Calculated properties

crystal & symmetry & case & functional & computed energy gap [eV] & experimental value \\
\hline
LiAlNbP3 & Ama2 & on the lattice of LiAlVP3 & PBEsol & 0.00 & - \\
CLYC (caesium lithium yttrium chloride) & - & - & HSE06@PBE & 6.54 & band gap = 7.5 eV (estimate from optical spectroscopy) \\
MgCd3Te4 & P3m1 & - & HSE06@PBE & 1.62 & - \\
GeSi3O8 & C2 & -1.6% biaxial strain in the (001) plane & revPBE & 5.05 & - \\
tetragonal SrZrO3 & I4/mcm & - & HSE06 & 5.16 & - \\
monoclinic Al1 Ga1 In1 N3 & Cc & - & HSE06@PBE & 2.46 & - \\
Ni3Ta & I4/mmm & on the lattice of Ni3Fe & PBEsol & 0.00 & - \\
rhombohedral bismuth iron oxide & R3c & biaxial ε∥ = -1%, (10-10) plane & LDA & 0.00 & - \\
hexagonal silicon(IV) oxide & P6222 & - & HSE06@PBE & 7.38 & SiO2 (phase not stated): band gap = 9.2 eV \\
monoclinic ordered Ge0.5Si0.5O2 & Pc & +1% strain applied along the [010] axis & HSE06@PBE & 6.09 & - \\
HfSSe & - & sheet & r2SCAN & 1.24 & - \\
monoclinic ordered Ge1.5Si1.5N4 & Pm & biaxial ε∥ = +0.75%, (100) plane & PBEsol & 3.16 & - \\